Crystal & Symmetry & Case & Functional & Remark & Result & observed \\
\hline
tetragonal RaAgSF & No. 129 & uniaxially strained by +3% along [001] & TASK & - & conduction-band effective mass 0.43 m0 & - \\
orthorhombic Ti$_{3}$Co$_{2}$Si$_{3}$ & No. 63 & +2.4% strain along the [010] axis, no transverse cell relaxation & DFT (PBEsol) & - & DOS near E$_{F}$ (about ±0.4 eV) 0.802 states/eV per atom; strain-induced change in total energy 6.110 meV atom⁻¹; uniaxial stress (+ tensile, − compressive) 6.378 GPa & - \\
monoclinic TaMnSe$_{5}$ & No. 11 & uniaxially strained by -0.75% along [010] & HSE06 hybrid DFT & not the ground state & calculated E$_{gap}$ 0.00 eV & - \\
monoclinic Pb$_{2}$LaNbO$_{6}$ & No. 12 & - & HSE06 hybrid DFT & - & calculated E$_{gap}$ 3.00 eV & - \\
1T-NbSe$_{2}$ & No. 164 & - & HSE06+D3(BJ) & - & average volume per atom 19.9 A^3/atom & NbSe2 (P-6m2): volume 21.56 Å³/atom (diffraction) \\
Cs2SnO2 & P-1 & - & optB88-vdW & doubtful: it includes the strain energy of another functional's geometry & heat of formation -1.69 eV atom⁻¹ & - \\
SrCaTe4 & P4/nbm & +1.6% uniaxial strain along [110] & vdW-DF3-opt1 & - & strain-induced change in total energy 2.303 meV atom⁻¹; uniaxial stress (+ tensile, − compressive) 1.427 GPa & - \\
Ni3Bi & I4/mmm & - & HSE06 hybrid DFT & doubtful: it relaxed to a cell whose proportions differ from the given one's by over 8%; without LO-TO splitting & highest phonon wavenumber at q = 0 (without LO–TO splitting) 228 cm⁻¹ & - \\
MgGeAl2In2S8 & Cm & - & DFT (PBEsol) & - & heat of formation -0.79 eV atom⁻¹ & - \\
tetragonal Cd$_{2}$Hg$_{2}$ZnSe$_{5}$ & No. 119 & uniaxially strained by -2% along [001] & r2SCAN meta-GGA & - & average volume per atom 27.8 A^3/atom & - \\
monoclinic GdTaS$_{4}$ & No. 15 & - & HSE06 hybrid DFT & - & largest local spin magnetic moment μ$_{spin}$ 6.868 Bohr magnetons & - \\
cubic Ca$_{8}$Pt & No. 225 & - & PET-OMat-S (machine-learned potential) & - & longitudinal sound speed in the polycrystalline material 3.617 km s⁻¹; transverse wave speed c$_{T}$ in a polycrystalline solid 1.973 km s⁻¹; θ$_{D}$^el 192.8 K & - \\
rhombohedral V$_{3}$Mn$_{4}$Ge & No. 166 & - & DFT (PBEsol) & - & heat of formation -0.36 eV atom⁻¹ & - \\
monoclinic NiNb$_{2}$S$_{4}$Se$_{2}$ & No. 12 & [001]–[010] shear strain: +2.4% & r2SCAN+rVV10 & - & DOS near E$_{F}$ (about ±0.2 eV) 0.174 states/eV per atom & - \\
orthorhombic Al$_{4}$GaNP$_{4}$ & No. 44 & uniaxially strained by -1% along [001] & PET-OMat-S (machine-learned potential) & - & strain-induced change in total energy 0.473 meV atom⁻¹; uniaxial stress (+ tensile, − compressive) -0.819 GPa & - \\
Ti6CoAg & I4/mmm & - & r2SCAN-L & doubtful: it includes the strain energy of another functional's geometry & heat of formation 0.00 eV atom⁻¹ & - \\